Task: estimate the GGA-PBEsol result for monoclinic HfRu$_2$NiSi$_4$ (Pm, #6).
Answer: volume 14.1 Å³/atom

Q: What does non-SCC DFTB (tight binding) give for orthorhombic silica (Ima2, #46)?
A: The volume is 16.8 Å³/atom.
In the lab, SiO2 (P3121) shows a volume of 12.58 Å³/atom (diffraction).

Task: estimate the GGA-PBE result for Na9Sn4 (Cmcm).
Answer: volume 28.8 Å³/atom
Measurements on it find a volume of 28.99 Å³/atom (diffraction).

Q: What does DFT-LDA give for body-centered cubic sodium?
A: The volume is 33.4 Å³/atom.
Experiment gives it a volume of 37.98 Å³/atom (78 K, diffraction).

Task: estimate the PBE+D3(BJ) result for In5GaTe2Se4 (P3m1) (+1% uniaxial strain along [11-20]).
Answer: volume 30.4 Å³/atom

Task: estimate the PET-OMat-S+D3(BJ) (machine-learned potential) result for trigonal HfSnS$_2$Se$_2$ (P3m1, #156).
Answer: volume 23.6 Å³/atom

Task: estimate the GGA-PBE result for HfV5CN5 (P3m1) (-2.4% biaxial strain in the (0001) plane).
Answer: volume 9.1 Å³/atom

Task: estimate the PBE+D3(BJ) result for orthorhombic Ag$_5$F$_3$I$_2$ (Immm, #71) (under an applied pressure of 4.5 GPa).
Answer: volume 18.0 Å³/atom

Q: What does PET-OMat-S+D3(BJ) (machine-learned potential) give for trigonal ordered In$_{0.25}$Ga$_{0.75}$Te$_{0.5}$Se$_{0.5}$ (P3m1, #156) ((0001) in-plane biaxial strain of +2%)?
A: The volume is 29.1 Å³/atom.

Task: estimate the r²SCAN result for 10H-zinc sulfide ((0001) in-plane biaxial strain of +0.8%).
Answer: volume 19.8 Å³/atom
In experiments on unstrained ZnS (10-layer polytype, P63mc), the volume is 19.76 Å³/atom (diffraction).

Task: estimate the GGA-PBE result for tetragonal lutetium nickel borocarbide (I4/mmm, #139).
Answer: volume 10.6 Å³/atom

Task: estimate the PBE+D3(BJ) result for trigonal ordered SnS$_{0.5}$Se$_{1.5}$ (P3m1, #156).
Answer: volume 24.7 Å³/atom

Task: estimate the GGA-PBEsol result for orthorhombic HfZr$_2$TaSi$_4$ (Pmmm, #47).
Answer: volume 16.9 Å³/atom

Task: estimate the DFT-LDA result for orthorhombic WIrO$_4$ (Cmmm, #65) (-2.4% uniaxial strain parallel to [010]).
Answer: volume 10.6 Å³/atom

Task: estimate the PET-OMat-S (machine-learned potential) result for monoclinic ordered CoCuAl$_{0.5}$Ga$_{0.5}$As (Pm, #6) ((100) in-plane biaxial strain of +2.4%).
Answer: volume 14.3 Å³/atom

Task: estimate the PBE+D3 result for tetragonal ordered InAs$_{0.5}$Sb$_{0.5}$ (P-4m2, #115).
Answer: volume 32.5 Å³/atom